First-principles data

beta-TaRu by PBE => mean atomic volume 16 Å³/atom [measured: volume 16.19 Å³/atom (diffraction)]
PdNi (Pm-3m, no. 221) by PBE (remark: without LO-TO splitting) => ω_max(Γ) 207 cm-1
SnSiGe2 (I-42d, no. 122), under uniaxial strain of +2% in the [001] direction, other dimensions fixed by PET-MAD-S 1.6 (machine-learned potential) => E_strain 2.882 meV per atom, σ_uniaxial (tensile > 0) 1.850 GPa
CuSnCd2Se4 (C2/m), at 12 GPa by PBEsol => mean atomic volume 19 Å³/atom
Mg2SiO4 (magnesium orthosilicate) (P-3m1, no. 164), uniaxial [0001] strain of +1% by MACE-MPA-0 (machine-learned potential) => mean atomic volume 11 Å³/atom [measured: unstrained Mg2SiO4 (Pnma): volume 10.37 Å³/atom (298 K, diffraction)]
ZnCdW2O6 (R3, no. 146), at a pressure of 10 GPa by PBE => electronic DOS in a window of about ±0.2 eV centered on the Fermi energy 0.443 states/eV per atom
SnPtS4 (C2/m, no. 12), +3% (001) biaxial strain, out-of-plane dimension fixed by GW (G0W0@PBE) => calculated electronic band gap 1.4 eV
monoclinic Ba2BiTaO6, biaxially strained by -0.5% in the (001) plane by PBEsol => E_strain 0.506 meV per atom, mean in-plane stress σ∥ (positive = tensile) -0.955 GPa
BaTiGa4 (P6/mmm, no. 191) by PBEsol => magnetic moment 0.2 μ_B/atom
Sn2SiGeO8 (Cmmm) by PBEsol (remark: without LO-TO splitting) => ω_max(Γ) 801 cm-1
AlB5P6 (Amm2, no. 38) by r2SCAN+rVV10 => mean atomic volume 17 Å³/atom
HfMoCN (P-6, no. 174) by PBEsol => mean atomic volume 12 Å³/atom
Ta4Mo2RuCo (R-3m), +2% biaxial strain in the (0001) plane by PBEsol => lattice strain Δd/d0 of the (0001) planes -1.706 %
CaY6Ag (P-6m2, no. 187) by PBE+SOC => mean atomic volume 31 Å³/atom
orthorhombic calcium bromide by LDA => calculated electronic band gap 4.4 eV
MgSnN2 (magnesium tin nitride) (P3m1, no. 156), constrained to the MgGeN2 lattice by PET-OMat-S+D3(BJ) (machine-learned potential) => elastic stiffness constant C44 30.34 GPa